Computed values

HSE06 hybrid DFT predicts that rhombohedral Mg3Al2Se6 (#146) has a calculated E_g of 3.2 eV.
TM predicts that rhombohedral FeHfF6 (#148) has a net magnetic moment μ of 0.5 μ_B/atom.
PET-MAD-S 1.6+D3(BJ) (machine-learned potential) gives rhombohedral AlSCl (#160) a C44 of 6.44 GPa and a ν_VRH of 0.266.
LAK predicts that tetragonal ordered Ge0.5Sn0.5S0.25Te0.75 (#99) has a calculated E_g of 0.5 eV.
MS0 predicts that tetragonal Pb4SnS4Te (#107) ([100] axis strained uniaxially by +0.5%) has a calculated minimum direct band gap of 0.724 eV.
r2SCAN meta-GGA gives LuSeO3F (P-1) (-1% biaxial strain in the (001) plane) a cell parameter a of 4.248 angstrom, a unit-cell parameter b of 6.384 angstrom, a lattice parameter c of 6.826 angstrom, a density of 5.844 g cm⁻³, an average nearest-neighbor distance ⟨d_NN⟩ of 1.848 angstrom and a minimum distance from O to its nearest neighbors of 1.676 angstrom. When LuSeO3F (P-1) is measured, a = 6.45, b = 6.846, c = 4.281 Å (295 K, powder X-ray diffraction, on the paper's own axes).
rev-vdW-DF2 gives triclinic GaSeTe (#1) a V/N of 27 Å³ per atom.
r2SCAN meta-GGA gives half-Heusler MgCuSb (F-43m) (-1.5% biaxial strain in the (001) plane) a V/N of 19 Å³ per atom. Measurements on unstrained MgCuSb (F-43m) find a volume of 19.55 Å³/atom (diffraction).
HSE06 hybrid DFT gives cubic Sc2Pt6B (#225) a calculated E_g of 0.0 eV.
DFT (PBEsol) predicts that trigonal YLuIn2O6 (#164) (remark: doubtful) has a hole effective mass (harmonic mean over directions) of 1.317 mₑ.
PBE0 predicts that orthorhombic ordered Zn0.5Cd0.5S0.5Se0.25Te0.25 (#40) (remark: doubtful: it includes the strain energy of another functional's geometry) has an energy relative to the C2 ordering of 16.28 meV per atom.
r2SCAN meta-GGA gives monoclinic MgAgCl3 (#11) a ΔE relative to R-3 of 12.49 meV per atom.
r2SCAN+rVV10 predicts that monoclinic YAlTa2O8 (#3) has a hole effective mass (harmonic mean over directions) of 1.944 mₑ.
SevenNet-0 (machine-learned potential) predicts that orthorhombic Li2MgBr4 (#65) ([010] axis strained uniaxially by -0.8%) has a V/N of 24 Å³ per atom.
DFT (PBEsol) predicts that Ti3C2Si (P63/mmc) (+1.5% shear strain between [11-20] and [0001]) has a DOS within ~0.4 eV of E_F of 0.302 states/eV per atom, an E_strained − E_unstrained of 1.305 meV per atom and a shear stress of 2.422 GPa.
r2SCAN meta-GGA predicts that cubic Ir7Cd (#225) has a density of 20.64 g cm⁻³, an average nearest-neighbor distance ⟨d_NN⟩ of 2.747 angstrom, a cell parameter a of 7.771 angstrom and an average of the 12 shortest interatomic distances from the Cd site of 2.747 angstrom.
SCAN predicts that tetragonal AgScTe2 (#122) has a calculated minimum direct band gap of 1.831 eV.
DFT-LDA gives rhombohedral Sc2SeTe2 (#160) a calculated minimum direct band gap of 0.983 eV.
r2SCAN meta-GGA predicts that cubic AuZnAs (#215) has a V/N of 19 Å³ per atom.
r2SCAN meta-GGA gives monoclinic TaNi3Si2 (#12) a DOS within ~0.4 eV of E_F of 0.551 states/eV per atom.
MEAM (force field) predicts that AlN (Fm-3m) (+1.5% uniaxial strain along [001]) has an E_strained − E_unstrained of 2.101 meV per atom and a uniaxial stress (+ tensile, − compressive) of 5.027 GPa.
HSE06+D3 gives triclinic C6H12S2 (#2) (at a pressure of 1 GPa) a V/N of 9 Å³ per atom.
r2SCAN meta-GGA predicts that orthorhombic ordered Sn0.25Ge0.75S (#47) (at a pressure of 1 GPa) has a distance from Sn to its farthest first-shell neighbor of 2.814 angstrom and a dilatation ΔV/V of -1.464 %.
r2SCAN meta-GGA predicts that trigonal RuCo2NiAl2 (#156) (at a pressure of 2.5 GPa) has a dilatation ΔV/V of -1.224 %.
HSE06 hybrid DFT predicts that cubic Ti3GaC (#221) (remark: doubtful: it includes the strain energy of another functional's geometry) has a formation energy from the elements of -0.7 eV/atom.
r2SCAN meta-GGA predicts that Ti3NbFe (C2/m) (at 8 GPa) has a cell parameter a of 15.49 angstrom, a unit-cell parameter b of 2.954 angstrom, a lattice parameter c of 6.622 angstrom, a density of 6.568 g cm⁻³, an average nearest-neighbor distance ⟨d_NN⟩ of 2.562 angstrom and a minimum distance from Fe to its nearest neighbors of 2.494 angstrom.
HSE06 hybrid DFT gives monoclinic Ge7Se6Te (#12) (remark: doubtful: the gap is so narrow that the bands may be inverted) an electron band mass of 0.11 mₑ.
DFT (PBEsol) gives cubic YReCo4 (#216) a formation energy from the elements of 0.1 eV/atom.
HSE06 hybrid DFT gives cubic CrSi (#221) a calculated E_g of 0.0 eV. Experiment gives CrSi (P213) a band gap of 0 eV (metallic, no gap).
rev-vdW-DF2 gives orthorhombic GaAlNBi (#31) ((010) biaxial strain, ε = +2.4%) a V/N of 21 Å³ per atom.
HSE06+D3(BJ) gives trigonal NbPt3S3Se5 (#156) a DOS within ~0.4 eV of E_F of 0.228 states/eV per atom.
MACE-MPA-0 (machine-learned potential) predicts that Zr8Rh2FeNi (P4212) has a V/N of 20 Å³ per atom.